First-principles data

## Ge2 Si5 Sn5 in #25
DFT-PBE results
ΔHf: 0.15 eV/atom

## Hf3 Mn1 Nb1 Ta1 in #160
DFT (LDA) results
remark: doubtful: it includes the strain energy of another functional's geometry
ΔHf: 0.18 eV/atom

## Br6 Ge1 Pb1 in #149
DFT (LDA) results
remark: doubtful: it includes the strain energy of another functional's geometry
ΔHf: -0.87 eV/atom

## Ta2TiNbV2C4 in Pm
MACE-MPA-0 (machine-learned potential) results
ΔHf: -0.57 eV/atom

## C2 Si1 Ta1 in #186
DFT-PBE results
ΔHf: 0.00 eV/atom

## Bi2 Br2 Nb1 Sb1 in #187
PBE+D3(BJ) results
ΔHf: -0.12 eV/atom

## MnMgSe2 in R3m
MACE-MPA-0 (machine-learned potential) results
remark: not the ground state
ΔHf: -0.85 eV/atom

## Cd1 Sn2 Y1 in #38
DFT-PBE results
ΔHf: -0.29 eV/atom

## NiAs-type PtSb in P63/mmc, started as P63/mmc
DFT-PBEsol results
ΔHf: -0.42 eV/atom
observed: formation enthalpy = -105 kJ/mol (298.15 K, direct synthesis calorimetry)

## Cd1 Cu4 O6 Zn1 in #8
DFT-PBEsol results
ΔHf: -0.63 eV/atom

## P1 Pb2 S6 Sc1 in #225
PET-OMAD-S (machine-learned potential) results
ΔHf: -0.47 eV/atom

## As2 Cl2 Pt1 Zr1 in #10
LAK results
remark: doubtful: it includes the strain energy of another functional's geometry
ΔHf: -0.61 eV/atom

## Cd2 Ge1 Li4 O8 Si1 in #6
DFT-PBEsol results
ΔHf: -2.02 eV/atom

## La3 N3 O4 Sn2 in #71
optB88-vdW results
remark: doubtful: it includes the strain energy of another functional's geometry
ΔHf: -1.92 eV/atom

## La1 O6 Ru2 Ti1 in #146
DFT-PBE results
ΔHf: -2.00 eV/atom

## Ge1 Si1 Ti1 V1 in #6
DFT (LDA) results
remark: doubtful: it includes the strain energy of another functional's geometry
ΔHf: -0.41 eV/atom

## SiC in P63/mmc
DFT (r2SCAN) results
remark: doubtful: it includes the strain energy of another functional's geometry
ΔHf: 0.50 eV/atom
observed: SiC (3C, F-43m): formation enthalpy = -62.7 kJ/mol (298 K)

## F6 Li2 Mn1 in #65
DFT-PBEsol results
ΔHf: -2.59 eV/atom

## ZrTiN2 in P4/mmm
DFT-PBEsol results
ΔHf: -1.85 eV/atom

## Cr3 Ga1 Mn1 Sn1 in #99
DFT-PBE results
ΔHf: 0.14 eV/atom

## Al4 B4 N5 P3 in #6
PET-OMat-S (machine-learned potential) results
ΔHf: -0.51 eV/atom

## Ag3 Li1 O2 in #166
MACE-MPA-0 (machine-learned potential) results
ΔHf: -0.59 eV/atom

## Pb3HfNb2O9 in Cmmm
DFT-PBE results
ΔHf: -2.15 eV/atom

## Ge1 O8 Si2 Sn1 in #10
DFT-PBE results
ΔHf: -1.98 eV/atom

## In3AlO6 in R3
DFT-PBE results
ΔHf: -1.88 eV/atom

## S1 Sb1 Sc1 Te2 in #160
PET-OMat-S+D3(BJ) (machine-learned potential) results
ΔHf: -0.70 eV/atom

## Nb1 O5 Ta1 in #47
DFT-PBEsol results
ΔHf: -2.80 eV/atom

## orthorhombic tridymite (SiO2) in #20
vdW-DF-cx results
remark: doubtful: it includes the strain energy of another functional's geometry
ΔHf: -2.64 eV/atom
observed: SiO2 (α quartz, P3121): formation enthalpy = -911 kJ/mol (298.15 K)

## Bi2 La1 O6 Ti1 in #156
DFT-PBE results
ΔHf: -1.99 eV/atom

## Lu1 O2 S1 Ti1 in #123
MACE-MPA-0 (machine-learned potential) results
ΔHf: -2.38 eV/atom

## Ge1 O6 Sn1 Zn2 in #146
SevenNet-0 (machine-learned potential) results
ΔHf: -1.56 eV/atom

## Al1 P6 Y5 in #187
PET-MAD-S 1.6+D3(BJ) (machine-learned potential) results
ΔHf: -1.35 eV/atom